Simulation summary

According to PBE0@PBE, a nanosheet of indium monosulfide (biaxial in-plane strain ε = +0.75%) has a calculated direct band gap of 3.405 eV.
According to PBEsol, ordered Hg₀.₂Cd₀.₄Zn₀.₄S in R3m ((0001) in-plane biaxial strain of +2%) has an electron band mass of 0.09 m_e.
At the PET-OMat-S (machine-learned potential) level, SnAl3 in Cmmm shows a softest optical mode frequency at q = 0 (negative if unstable) of 53.36 cm-1.
According to PBE+D3(BJ), NbSSe in P6̄m2 (-1.5% [0001] uniaxial strain) has a mean transverse normal strain of 0.105 %.
According to PBEsol, Pb₂F₃Cl in R3m has an incompressibility of 43 GPa.
At the MACE-MPA-0 (machine-learned potential) level, ordered In₀.₅GaAl₀.₅O₃ in R3 (-1.5% [0001] uniaxial strain) shows a V/N of 10.3 A^3/atom.
At the LDA level, AgCo in P6̄m2 shows a density of states N(E) averaged over approximately E_F ± 0.2 eV of 1.370 states/eV per atom, an average v_F of 2.681 10⁵ m/s, a spin polarisation in the vicinity of the Fermi level of -76.66 % and a maximum local spin moment of 1.752 Bohr magnetons.
According to PBEsol, lithium hexafluoroantimonate in R3̄ has a calculated bandgap of 5.01 eV.
Experimentally, SrTiO3 (Pm-3m) has a volume of 11.85 Å³/atom (diffraction). At the r²SCAN level, cubic strontium titanate in Pm3̄m shows a V/N of 11.9 A^3/atom.
When PtK2C2 (P-3m1) is measured, a = 5.123 Å (298 K, neutron powder diffraction). At the r²SCAN level, PtK₂C₂ in P3̄m1 shows a length of lattice vector a of 5.134 Å, a lattice parameter c of 5.198 Å, a D_calc of 4.161 g/cm^3, an average nearest-neighbour interatomic distance of 2.103 Å, a shortest K–neighbor distance in the first coordination shell of 3.009 Å and a longest center-to-vertex distance in the K coordination polyhedron of 3.009 Å.
According to rev-vdW-DF2, MnBi2Te4 in R-3m (-1.5% biaxial strain in the (0001) plane) has a net spin moment of 0.71 Bohr magnetons per atom.
At the PET-OMat-S (machine-learned potential) level, Hg4Cr2As3I3 in Pm (remark: without LO-TO splitting) shows a highest optical phonon frequency at Γ of 241 cm-1.
According to PBEsol, Ag2ClBr in Amm2 has a ΔH_f of -0.37 eV/atom.
At the PET-OMat-S (machine-learned potential) level, CoMnSr₂O₆ in P4/mmm (+5.4% [100]/[001] shear strain) shows a strain energy of 9.198 meV atom⁻¹ and a σ_shear of 4.633 GPa.
At the HSE06@PBE level, CdP₂SnS₆ in R3̄ (R3̄ ordering, 0% unlike pairs) shows a calculated bandgap of 1.60 eV.
According to HSEsol, YSc2Al2N5 in R3m has a calculated bandgap of 1.29 eV.
At the PBEsol level, Cr₂HF in P4̄m2 (P = 6 GPa) (remark: not the ground state) shows a density of states N(E) averaged over approximately E_F ± 0.2 eV of 1.089 states/eV per atom, an average v_F of 1.765 10⁵ m/s, a spin polarisation in the vicinity of the Fermi level of 54.92 % and a maximum local spin moment of 1.340 Bohr magnetons.
According to PBE, Ag₃Cu₂Au₃ in P4̄m2 (remark: doubtful: the k-mesh, or the interpolation on it, may be too coarse) has a density of states N(E) averaged over approximately E_F ± 0.2 eV of 0.323 states/eV per atom.
According to SevenNet-0 (machine-learned potential), Ti₂NbHfO₈ in Cmm2 has an incompressibility of 199 GPa.
At the PBEsol level, In3As2Sb in Imm2 (remark: doubtful) shows a Θ_D (elastic) of 220.1 K.
Measurements on KBr (Fm-3m) find a highest zone-centre phonon of 115 cm⁻¹ (film, far-infrared transmission). At the r²SCAN level, CsCl-type potassium bromide (remark: without LO-TO splitting) shows a highest optical phonon frequency at Γ of 93 cm-1.
According to revPBE, titanium nitride ((001) in-plane biaxial strain of -1.5%) has a softest optical mode frequency at q = 0 (negative if unstable) of 465.2 cm-1.
At the PBE level, BaSrHfSnO6 in F-43m shows a V/N of 14.4 A^3/atom.
According to rev-vdW-DF2, ordered In₀.₇₅Ga₀.₂₅Se in P3m1 ((0001) in-plane biaxial strain of -0.5%) has a calculated bandgap of 0.28 eV.
At the LDA level, AlGa₂N₃ in P3m1 (+2.4% axial strain along [0001] at fixed cross-section) shows a strain energy of 8.052 meV atom⁻¹ and a uniaxial stress (+ tensile, − compressive) of 9.707 GPa.
At the PBE+D3(BJ) level, ReSnS₂Se₂ in P3m1 (-2% [112̄0] uniaxial strain) shows a mean transverse normal strain of 0.829 %.
According to r²SCAN, PdNiGeSi in P4mm (remark: doubtful: it includes the strain energy of another functional's geometry) has a ΔH_f of -0.27 eV/atom.
According to PET-OMat-S (machine-learned potential), LiMnOS in P3m1 (remark: without LO-TO splitting) has a highest optical phonon frequency at Γ of 450 cm-1.
At the PBEsol level, B2 MgPd shows a density of states N(E) averaged over approximately E_F ± 0.2 eV of 0.430 states/eV per atom.
At the PBEsol level, Bi2Se in I41/amd (+1.5% uniaxial strain along [001]) shows a V/N of 31.4 A^3/atom.
According to LDA, ordered CsGeBr₁.₅I₁.₅ in Pmmm (P = 1.5 GPa) has a V/N of 33.3 A^3/atom.
At the PET-OMat-S+D3(BJ) (machine-learned potential) level, Al₃As₂Sb in C222₁ shows an incompressibility of 66 GPa.